F7 Mn2 Na1 Tl1 (space group Imm2, orthorhombic) by PBE+U → atomic volume 15.2 Å3/atom
Ag7 Cu1 O4 (space group R-3m, rhombohedral), +2% equibiaxial strain in (10-10), other strain components zero by BLYP+D3(BJ) (remark: doubtful: the gap is so narrow that the bands may be crossed or inverted) → computed minimum direct band gap 0.062 eV
CdZn3SSe3 (space group R3m), +2% uniaxial strain along [1-100] by r²SCAN → computed minimum direct band gap 1.606 eV
Al1 W3 (space group Pm-3n, cubic) by WC → computed energy gap 0.00 eV
ordered In0.5Ga0.5S, 2D sheet, in-plane strain: -0.5%, biaxial by r²SCAN → strain energy 0.680 meV atom⁻¹, mean normal membrane stress (tension positive) -0.507 N/m
Pb1 S1 Sn1 Te1 (space group P4/mmm, tetragonal) by PET-OMat-S (machine-learned potential) → bulk modulus B0 46 GPa
ordered AlP0.5As0.5 (space group P3m1, trigonal) by PBE+D4 → lowest zone-centre optic mode frequency (negative when imaginary) 85.70 1/cm
Co6 Ge6 Lu1 (space group P6/mmm, hexagonal) by PBE → formation energy from the elements -0.34 eV atom⁻¹
ordered PbGe0.5Sn0.5 (space group P-4m2, tetragonal) by r²SCAN → mass density 7.134 g/cm³, mean nearest-neighbour (NN) spacing 2.810 Å, lattice parameter a 4.633 Å, unit-cell parameter c 6.568 Å, mean bond length between the Pb site and its 4 nearest neighbours 2.841 Å
Cs2 I6 W1 (space group Fm-3m, cubic) by LDA → atomic volume 37.0 Å3/atom
La1 P2 Ru2 (space group I4/mmm, tetragonal) by CHGNet 0.3.0 (machine-learned potential) → atomic volume 17.9 Å3/atom
Ga1 In3 Se2 Te2 (space group F222, orthorhombic), -2% uniaxial strain parallel to [001] by r²SCAN → distance from indium to the furthest atom in its first coordination sphere 3.524 Å, mean strain normal to the load axis 0.417 %
zinc-blende CdTe (space group F-43m) by PET-OMAD-S (machine-learned potential) → Voigt–Reuss–Hill shear modulus 13.32 GPa, E_Hill 36.04 GPa, C11 51.13 GPa, C12 35.42 GPa, C44 18.98 GPa, Voigt-Reuss-Hill Poisson ratio ν_VRH 0.352 [measured: shear modulus = 14 GPa (polycrystal, 298 K), Young's modulus = 36.5 GPa (polycrystal, 298 K, hot-pressed Irtran), C11 = 53.5 GPa (300 K), C12 = 37.4 GPa (zinc blende, 298 K), C44 = 20.4 GPa (cubic), Poisson's ratio = 0.4]
wurtzite boron monophosphide (space group P63mc, hexagonal) by PET-MAD-S 1.6 (machine-learned potential) → Voigt–Reuss–Hill shear modulus 158.3 GPa, E_Hill 361.5 GPa, C11 400.9 GPa, C12 72.97 GPa, C13 30.88 GPa, C33 444.1 GPa [measured: BP (F-43m): shear modulus = 136 GPa, Young's modulus = 362 GPa (polycrystal, nanoindentation)]
Re1 S1 Se1 (space group R3m, rhombohedral), keeping the WSSe lattice by PBE+D3(BJ) → N(E) within ~0.2 eV of EF 0.907 states/eV per atom, average Fermi velocity 2.644 10⁵ m/s
Al1 Mo6 Ti1 (space group Pm-3, cubic), -1.5% uniaxial strain parallel to [111] by RPBE → N(E) within ~0.2 eV of EF 0.737 states/eV per atom, strain energy 2.143 meV atom⁻¹, longitudinal stress in uniaxial tension (+) or compression (−) -2.895 GPa
bcc elemental sodium by MACE-MPA-0 (machine-learned potential) → atomic volume 36.6 Å3/atom [measured: volume = 37.71 Å³/atom (5 K, diffraction)]
Al1 Ga1 N3 Sc1 (space group P3m1, trigonal) by PBEsol → computed energy gap 1.27 eV
face-centered cubic palladium by PBE → atomic volume 15.4 Å3/atom [measured: volume = 14.75 Å³/atom (diffraction)]
Ge1 N8 Si3 Zn4 (space group P1, triclinic) by SevenNet-0+D3(BJ) (machine-learned potential) (remark: without LO-TO splitting) → highest Γ-point phonon frequency 891 1/cm
low quartz (silicon(IV) oxide) by PET-OMAD-S+D3(BJ) (machine-learned potential) → atomic volume 12.3 Å3/atom [measured: volume = 12.56 Å³/atom (298 K, diffraction)]
yttrium orthotantalate (space group P-4m2, tetragonal) by r²SCAN → atomic volume 11.4 Å3/atom [measured: YTaO4 (P2/c): volume = 12.25 Å³/atom (diffraction)]
Nb1 O6 Pb2 Zr1 (space group P4/mmm, tetragonal), initial structure: P4/mmm by PBEsol → atomic volume 13.7 Å3/atom
ordered Cd0.5Zn0.5O (space group I41/amd, tetragonal) by optB88-vdW → atomic volume 11.7 Å3/atom
Mo2CuAl (space group P4/mmm) by PET-OMat-S (machine-learned potential) → formation energy from the elements -0.01 eV atom⁻¹
In3 Mn2 Rh2 Sb1 (space group Pm, monoclinic) by MACE-MPA-0 (machine-learned potential) → bulk modulus B0 85 GPa
Pb4Nb2O9 (space group P-3m1) by SCAN → computed minimum direct band gap 2.863 eV
CuSn3O4 (space group P4mm), +1.6% biaxial strain in the (001) plane by PBEsol+D3(BJ) → N(E) within ~0.2 eV of EF 0.226 states/eV per atom
half-Heusler ScPdSb, +1.5% isotropic strain within the (110) plane by PBEsol → lowest zone-centre optic mode frequency (negative when imaginary) 164.9 1/cm
Hf1 S8 Ti2 Zr1 (space group P422, tetragonal) by MACE-MPA-0 (machine-learned potential) → atomic volume 19.7 Å3/atom
CuCNS (space group P63mc) by PBEsol → formation energy from the elements 0.14 eV atom⁻¹
Cd1 Li3 (space group Fm-3m, cubic) by LDA → atomic volume 16.3 Å3/atom